Within DFT (PBE), CrMn₃O₆ (R3) is found to have a density of 5.175 g/cm³, a mean distance to the nearest neighbour of 1.955 Å, a lattice constant a of 5.041 Å, a lattice constant c of 13.68 Å and a mean distance from the Mn site to its first shell of neighbours of 2.000 Å.

Fe₃In₂ (R3̄m) was studied in DFT (PBE), where its density of states within about 0.2 eV of the Fermi level equals 0.831 states/eV per atom, its spin polarisation near the Fermi level equals -46.07 % and its largest spin moment on one atom equals 2.055 μB.

InGaAlP₃ (P3m1) (+3% shear strain between [0001] and [11-20]) was studied in DFT (PBE) (remark: without LO-TO splitting), where its highest zone-center phonon frequency equals 421 cm-1.

Within DFT (PBE), PdPtZn₂ (P4/mmm) is found to have a lattice constant a of 3.144 Å, a lattice constant c of 5.866 Å, a density of 12.38 g/cm³ and a mean distance to the nearest neighbour of 2.663 Å.

CuRhO2 (R-3m) (at 6 GPa) was studied in DFT (PBE), where its volume equals 11 Å³/atom. Experimentally, CuRhO2 (R-3m) at ambient pressure has a volume of 11.71 Å³/atom (diffraction).

Within DFT (PBEsol), WRuN (P4/nmm) (+1.2% uniaxial strain along [100]) is found to have a volume of 11 Å³/atom.

Within r2SCAN meta-GGA, lead diselenite (P2₁/c) (-0.5% uniaxial strain along [010]) is found to have a hole mass (harmonic mean over directions) of 1.526 m_e, an energy relative to the unstrained cell of 0.153 meV/atom and a uniaxial stress, positive in tension of -0.368 GPa.

Within r²SCAN+rVV10, MnFeCoNi (Pmm2) (-0.8% biaxial strain in the (001) plane) is found to have a density of states within about 0.2 eV of the Fermi level of 0.725 states/eV per atom, a mean Fermi velocity of 3.326 10⁵ m/s, a spin polarisation near the Fermi level of -44.95 % and a largest spin moment on one atom of 3.236 μB.

BaSrRu₂O₆ (Amm2) (+2.4% uniaxial strain along [100]) was studied in DFT (PBEsol), where its computed band gap equals 0.0 eV.

BeMgO₂ (P3m1) was studied in AM05, where its mean electron effective mass equals 0.40 m_e.

Within CHGNet 0.3.0 (machine-learned potential), rock-salt neodymium monosulfide (+1.2% uniaxial strain along [001]) is found to have an energy relative to the unstrained cell of 1.414 meV/atom and a uniaxial stress, positive in tension of 1.453 GPa.

calcium nitride fluoride (P3̄m1) was studied in DFT (PBE), where its volume equals 16 Å³/atom.

tetragonal strontium titanium oxide was studied in PBE0, where its computed smallest direct gap equals 4.067 eV. Experimentally, SrTiO3 (I4/mcm) has a band gap of 3.26 eV (perovskite, single crystal, 3 K, optical absorption).

Within r2SCAN meta-GGA, ordered ZnS₀.₅Te₀.₅ (R3m) (+0.75% uniaxial strain along [0001]) is found to have a volume of 24 Å³/atom.

Na₂SnCSiO₇ (P2₁/m) was studied in DFT-LDA (remark: doubtful: it includes the strain energy of another functional's geometry), where its formation energy equals -2.3 eV/atom.

Within r2SCAN meta-GGA, Au₂AgGe (Amm2) is found to have a formation energy of 0.1 eV/atom.

indium(III) phosphide (-1.2% biaxial strain in the (110) plane) was studied in HSE06 hybrid DFT, where its computed smallest direct gap equals 1.132 eV. Experimentally, unstrained InP (sphalerite, F-43m) has a band gap of 1.35 eV (at Γ).

Within DFT (PBEsol), L10 PtFe (P4/mmm) (remark: without LO-TO splitting) is found to have a highest zone-center phonon frequency of 239 cm-1.

Within PET-OMAD-S (machine-learned potential), ordered Ga₀.₅Al₀.₅Sb (P3m1) (-1.5% biaxial strain in the (10-10) plane) is found to have a volume of 28 Å³/atom.

trinickel aluminide (P6̄m2) was studied in MACE-MPA-0 (machine-learned potential), where its volume equals 12 Å³/atom.

RbLiTa₂O₆ (Pmm2) (-1% uniaxial strain along [100]) was studied in DFT (PBEsol), where its lattice constant a equals 3.951 Å, its lattice constant b equals 7.967 Å, its lattice constant c equals 4.034 Å, its density equals 7.197 g/cm³, its mean distance to the nearest neighbour equals 2.026 Å and its shortest distance from Li to its first shell of neighbours equals 2.013 Å.

ordered Si₀.₅Ge₂.₅N₄ (I4̄) (-1% biaxial strain in the (001) plane) was studied in DFT (PBE), where its volume equals 11 Å³/atom.

Within EAM (force field), Fe6PtCo (P4/mmm) (+1.5% biaxial strain in the (110) plane) is found to have a volume of 12 Å³/atom.

Within DFT (PBEsol), GeSi7 (R3) (+2.4% biaxial strain in the (0001) plane) is found to have a volume of 19 Å³/atom.